First-principles data

Compound & Space group & Case & Functional & Remark & Atomic volume [A^3/atom] & experimental value \\
\hline
Zr3Mn3Co3SiGe2 & Imm2 & - & MACE-MPA-0 (machine-learned potential) & - & 14.1 & - \\
Cd3Hg2S2Te3 & Imm2 & - & Stillinger-Weber (force field) & - & 30.0 & - \\
MgCu2SiTe4 & I-42m & - & PET-OMAD-S (machine-learned potential) & - & 27.3 & - \\
NaLi3Sr2S4 & Cm & - & DFT-PBEsol & - & 21.0 & - \\
Zr4IrGa & I422 & - & MS-PBEl & - & 20.0 & - \\
Mn3Sn & P4mm & - & hybrid DFT (HSE06) & doubtful & 18.4 & Mn3Sn (P63/mmc): volume = 15.77 Å³/atom (diffraction) \\
CdZn3W4O16 & P2 & -1% biaxial strain in the (100) plane & PET-MAD-S 1.6 (machine-learned potential) & - & 11.2 & - \\
MgZnHgO3 & P2/m & -2% uniaxial strain along [001] & PET-OMAD-S+D3(BJ) (machine-learned potential) & - & 11.4 & - \\
LaCr2Si2C & P4/mmm & +0.5% axial strain in the [001] direction & hybrid DFT (HSE06) & - & 14.3 & - \\
NaLi2O9 & Imm2 & - & DFT (r2SCAN) & - & 10.4 & - \\
CsK2Au3Bi2 & R-3m & - & DFT-PBEsol & - & 31.6 & - \\
YSF & P63mc & - & SCAN+rVV10 & - & 19.0 & YSF (P63/mmc): volume = 19.75 Å³/atom (diffraction) \\